Computed values

[r2SCAN meta-GGA] CaZn2SnSi (space group I-4m2): V/N = 20.7 Å³/atom
[PET-OMat-S (machine-learned potential)] antiperovskite CuCo3N: V/N = 10.3 Å³/atom
[HSE06 hybrid DFT] ZnO (space group I4/m): V/N = 14.2 Å³/atom [experiment: ZnO (P63mc): volume = 11.90 Å³/atom (298 K, diffraction)]
[r2SCAN meta-GGA] GaZnZr (space group C2/m, monoclinic): V/N = 17.0 Å³/atom
[GGA-PBEsol] VNb4N5 (space group Amm2, orthorhombic): V/N = 10.2 Å³/atom
[HISS] VMg2CaO4 (space group Cmmm, orthorhombic) (remark: not the ground state): V/N = 10.6 Å³/atom
[r2SCAN+SOC] ordered Ga0.2Al0.8P0.2Sb0.8 (space group R3m, rhombohedral), (0001)-plane biaxial strain: +1%: V/N = 27.9 Å³/atom
[GGA-PBEsol] ordered Al0.5Ga1.5SiO5 (space group Pnn2, orthorhombic): V/N = 11.5 Å³/atom